With PBEsol, we obtain for HfZrCN (P3m1) a mass density of 10.17 g/cc, an avg. NN distance r_NN of 2.285 angstrom, a cell parameter a of 3.189 angstrom, a length of lattice vector c of 5.485 angstrom and a mean bond length between the Zr site and its 6 nearest neighbours of 2.305 angstrom.

Calculations on TaW2Nb (Pmmm) with PBEsol yield a bulk elastic modulus of 259 GPa.

Calculations on Hg₄Te₃Se (P-43m) with PBE yield a transverse wave speed c_T in a polycrystalline solid of 1.289 km s⁻¹ and a θ_D from elastic constants of 131.3 K.

Calculations on V₃CdN (Pm-3m) with PBEsol yield a bulk elastic modulus of 213 GPa.

With LDA, we obtain for CaCu₅ (P6/mmm) (lattice parameters set to SrCu₅ values) a N(E) within ~0.2 eV of E_F of 0.416 states/eV per atom.

Calculations on NaCl-type SrS (ε_[001] = -1%, uniaxial) with PBEsol yield a Poisson's ratio (Voigt–Reuss–Hill average) of 0.237, an isotropic aggregate V_P of 5.200 km s⁻¹, a transverse wave speed c_T in a polycrystalline solid of 3.054 km s⁻¹ and a θ_D from elastic constants of 338.6 K.

In the lab, unstrained CdTe (F-43m) shows a band gap of 1.45 eV (298 K). With r2SCAN+D3(BJ), we obtain for zinc-blende CdTe (F-43m) (+1.5% (111) biaxial strain) a computed direct band gap of 1.062 eV.

With PET-OMAD-S (machine-learned potential), we obtain for SrZnSbF (P4/nmm) an elastic constant C44 of 18.92 GPa and a Poisson's ratio (Voigt–Reuss–Hill average) of 0.328.

Calculations on SnGeSi₄ (I-4m2) with LDA (remark: doubtful: the gap is so narrow that the bands may be inverted) yield an average electron effective mass of 0.26 m_e.

In the lab, unstrained BaTiO3 (P4mm) shows a thermal conductivity of 2.6 W/(m K) (single crystal, along c, 295 K, frequency-domain thermoreflectance). With PBEsol, we obtain for rhombohedral BaTiO₃ (ε_[0001] = +3%, uniaxial) (remark: doubtful) a lattice thermal conductivity in the c direction at room temperature of 4.922 W/m·K.

Measurements on KF (Fm-3m) find a band gap of 10.8 eV (rock salt, mostly low-temperature values). Calculations on KF (Fm-3m) with r2SCAN+rVV10 yield a computed band gap E_g of 6.92 eV.

In the lab, unstrained Au (Fm-3m) shows a resistivity of 2.2 μΩ cm (bulk value). With r2SCAN, we obtain for fcc Au (+1.5% (110) biaxial strain) an intrinsic resistivity at 300 K of 3.1 μΩ·cm.

With PBEsol, we obtain for YLuPt2Sb2 (P-4m2) a mass density of 10.90 g/cc, an avg. NN distance r_NN of 2.805 angstrom, an Y–neighbour distance averaged over the 4 closest atoms of 2.829 angstrom and a Lu–neighbour distance averaged over the 4 closest atoms of 2.793 angstrom.

With PBEsol, we obtain for TiNb₂N₃ (P-6m2) a N(E) within ~0.2 eV of E_F of 0.397 states/eV per atom, a G_Hill of 200.9 GPa, a Young's modulus (Voigt–Reuss–Hill average) of 496.9 GPa, an elastic constant C11 of 576.2 GPa, an elastic constant C12 of 193.6 GPa and an elastic constant C13 of 126.3 GPa.

With PET-OMAD-S (machine-learned potential), we obtain for C15 ScAl₂ (Fd-3m) (remark: without LO-TO splitting) a highest optical phonon frequency at Γ of 467 1/cm.

With SCAN, we obtain for GaBP2 (P-4m2) (remark: doubtful: it includes the strain energy of another functional's geometry) an alloy formation enthalpy from the F-43m parent compounds BP and GaP of 238.3 meV atom⁻¹.

Calculations on tetragonal BaO₂ with PBEsol yield a G_Hill of 40.10 GPa, a Young's modulus (Voigt–Reuss–Hill average) of 103.0 GPa, an elastic constant C11 of 138.9 GPa, an elastic constant C12 of 71.80 GPa and an elastic constant C13 of 37.54 GPa.

Calculations on InGaN₂ (P-4m2) with PBEsol yield a G_Hill of 73.34 GPa, a Young's modulus (Voigt–Reuss–Hill average) of 190.7 GPa, an elastic constant C11 of 281.4 GPa, an elastic constant C12 of 61.37 GPa and an elastic constant C13 of 131.3 GPa.

In the lab, SiC (3C (zinc blende), F-43m) shows a highest zone-centre phonon of 797.5 cm⁻¹ (292 K, FTIR reflectance). Calculations on SiC (P-6m2) with rev-vdW-DF2 (remark: without LO-TO splitting) yield a highest optical phonon frequency at Γ of 998 1/cm.

Experiment gives ScAl3 (Pm-3m) a Poisson's ratio of 0.201. Calculations on L12 ScAl₃ with r2SCAN yield an isotropically averaged Drude plasma energy of 5.930 eV, a directionally averaged resistivity–mean free path product of 13.16 10⁻¹⁶ Ω m², a Poisson's ratio (Voigt–Reuss–Hill average) of 0.175, an isotropic aggregate V_P of 8.039 km s⁻¹, a transverse wave speed c_T in a polycrystalline solid of 5.046 km s⁻¹ and a θ_D from elastic constants of 642.8 K.

In experiments on BaF2 (Fm-3m), the density is 4.89 g/cm³ (undoped). With PBEsol, we obtain for cubic BaF₂ (Fm-3m) (ε_[001] = -2.4%, uniaxial) a mass density of 5.018 g/cc, an avg. NN distance r_NN of 2.662 angstrom, a minimum first-shell distance around F of 2.662 angstrom, a longest F–neighbour distance in the first coordination sphere of 2.662 angstrom and an average Poisson strain of 0.773 %.

Measurements on unstrained AlAs (F-43m) find a volume of 22.67 Å³/atom (diffraction). With PBEsol, we obtain for cubic AlAs (-0.75% (001) biaxial strain) a volume per atom of 22.7 A^3/atom.

Measurements on InGaP2 (alloy, F-43m) find an electron mass of 0.092 m_e (film, optically detected cyclotron resonance). Calculations on CuAu-type InGaP₂ (+1% (001) biaxial strain) with rSCAN yield an average electron effective mass of 0.10 m_e.

Measurements on unstrained YB2 (P6/mmm) find a volume of 12.12 Å³/atom (diffraction). Calculations on AlB2-type YB₂ (ε_[11-20] = +1%, uniaxial) with LDA yield a volume per atom of 11.7 A^3/atom.

In the lab, SnO2 (P42/mnm) at ambient pressure shows a band gap of 3.6 eV (bulk). With HSE06@PBE, we obtain for rutile SnO₂ (P4₂/mnm) (at p = 8 GPa) a computed band gap E_g of 3.18 eV.

With WC, we obtain for HfRh3 (Pm-3m) (-1.2% biaxial strain in the (001) plane) a N(E) within ~0.2 eV of E_F of 0.840 states/eV per atom and a mean Fermi speed of 4.469 10⁵ m/s.

Calculations on hcp Mg (P63/mmc) with PBE yield a ρλ figure of merit for basal-plane transport of 9.640 10⁻¹⁶ Ω m² and an out-of-plane (c-axis) ρλ product of 8.986 10⁻¹⁶ Ω m².

Calculations on HgZn₂SSe₂ (I-4m2) with PBEsol (remark: without LO-TO splitting) yield a highest optical phonon frequency at Γ of 279 1/cm.

Calculations on HfZrB₂ (P4/mmm) with PBE yield a volume per atom of 14.4 A^3/atom.

With PET-MAD-S 1.6 (machine-learned potential), we obtain for AlBPSb (P3m1) (at p = 12 GPa) a volume per atom of 17.5 A^3/atom.

Calculations on PdAg₂Sn (Fm-3m) with PET-MAD-S 1.6 (machine-learned potential) yield a volume per atom of 17.9 A^3/atom.

With PBEsol, we obtain for half-Heusler YPdBi an isotropic aggregate V_P of 3.946 km s⁻¹, a transverse wave speed c_T in a polycrystalline solid of 2.127 km s⁻¹ and a θ_D from elastic constants of 244.2 K.